Simulation summary

VO (vanadium monoxide) in R-3m, No. 166, starting from the R-3m structure / DFT (r2SCAN) / atomic volume 9 Å³/atom [lab value: VO (Fm-3m): volume 8.57 Å³/atom (diffraction)]
Ca2Sb2O7 in P21 / DFT (r2SCAN) (remark: doubtful: two programs disagree under PBEsol) / calculated lowest direct bandgap 1.191 eV
ordered GaP0.875Sb0.125 in I-42m, No. 121 / r²SCANh / calculated lowest direct bandgap 1.990 eV
Co2Cu3NiAl6 in Pm, +4.5% uniaxial strain along [001] / DFT (PBEsol) / atomic volume 12 Å³/atom
AgCo in P4/nmm, No. 129, using the CoPt cell parameters / hybrid DFT (HSE06) / magnetization M 1.0 μ_B/atom
CuBSSe in Cc, No. 9, +0.8% biaxial strain parallel to (100) / DFT (r2SCAN) / median of the energy distribution of optical transitions 5.398 eV / strain energy per atom 1.293 meV per atom / mean in-plane stress (negative in compression) 1.807 GPa
PbPtBa in P2_13, No. 198 / DFT (PBEsol) / calculated bandgap 0.0 eV
Kr (krypton) in Fm-3m, No. 225, ε_biax = +3% in the (111) plane, all other strains zero / HSE06+D3 / calculated lowest direct bandgap 8.611 eV / orientationally averaged effective hole mass (harmonic average) 3.008 mₑ [lab value: unstrained Kr (solid, Fm-3m): band gap 11.61 eV]
CdMg5S2Se4 in P1, No. 1 / PET-MAD-S 1.6 (machine-learned potential) / formation energy per atom -1.4 eV per atom
montroydite (mercury(II) oxide), -2.4% axial strain in the [010] direction / DD-r²SCANH / absorption edge at α = 10 μm⁻¹ 3.613 eV / spectral reflectance at 589 nm 17.57 % / index of refraction at 589 nm 2.444 / optical extinction coefficient at a wavelength of 589 nm 0.000 / index of refraction at 193 nm 2.216 / optical extinction coefficient at a wavelength of 193 nm 1.294 [lab value: unstrained HgO (Pnma): refractive index 2.5 (293 K)]
Cu6Sc2Ge in C2/m, No. 12 / MACE-MPA-0 (machine-learned potential) / atomic volume 15 Å³/atom
Se2S in P1, No. 1, -2.4% biaxial strain parallel to (001) / r²SCAN+rVV10 / atomic volume 28 Å³/atom
Pt2SnS3Se3 in P3m1, No. 156, -1.6% biaxial strain parallel to (0001) / DD-RSH-CAM+SOC / calculated bandgap 1.1 eV
Fe4CuV5 in P4/mmm, No. 123 / DFT (PBEsol) / D(E) averaged from about 0.2 eV below to about 0.2 eV above EF 1.169 states/eV per atom / electron spin polarization in an energy window around EF 5.76 % / largest local magnetic moment (spin contribution) 0.554 μB / magneto-crystalline anisotropy energy per atom (positive values indicate an easy axis) 0.000 meV per atom / E_MCA/V (easy axis positive) 0.001 MJ/m³ / orbital magnetic moment μL of the most magnetic species 0.005 μB
CdNaI3 in R-3, No. 148, -2% biaxial strain parallel to (0001) / GLLB-SC / orientationally averaged effective hole mass (harmonic average) 0.973 mₑ
D022 Ni3Nb / DFT (PBEsol) / atomic volume 12 Å³/atom [lab value: volume 12.14 Å³/atom (diffraction)]
NaAlS2 in R3m / DFT (r2SCAN) / orientationally averaged effective hole mass (harmonic average) 0.850 mₑ / median of the energy distribution of optical transitions 7.147 eV
GdBaO6I in P312, No. 149 / DFT (PBEsol) / atomic volume 17 Å³/atom
AlNi2PtSc4 in R-3m, No. 166 / PBEsol+DMFT / calculated bandgap 0.0 eV
BaScRhO6 in P-31c, -2% biaxial strain in the (0001) plane / DFT (PBEsol) / magnetization M 0.1 μ_B/atom
Sr4RhAg3 in R-3m, on the lattice of Ca4RhAg3 / PET-MAD-S 1.6 (machine-learned potential) / elastic stiffness constant C44 20.73 GPa / polycrystalline Poisson's ratio ν (Hill average) 0.349 / longitudinal sound speed in the polycrystalline material 3.835 km/s / S-wave velocity of the polycrystalline material 1.849 km/s / Debye temperature from elastic wave velocities 216.3 K
Cu8V in I4/mmm, No. 139, +1.5% axial strain in the [001] direction / hybrid DFT (HSE06) (remark: not the ground state) / magnetization M 0.3 μ_B/atom
Cu2AgRu in P2/m, No. 10, using the NiAgCu2 cell parameters / PBEsol+SOC / D(E) averaged from about 0.2 eV below to about 0.2 eV above EF 0.663 states/eV per atom
Ni2PdPtFe6 in P4mm, No. 99, -4.5% biaxial strain parallel to (001) / DFT (PBEsol) / D(E) averaged from about 0.2 eV below to about 0.2 eV above EF 0.732 states/eV per atom / electron spin polarization in an energy window around EF -39.44 % / largest local magnetic moment (spin contribution) 2.727 μB / strain energy per atom 14.80 meV per atom / mean in-plane stress (negative in compression) -5.410 GPa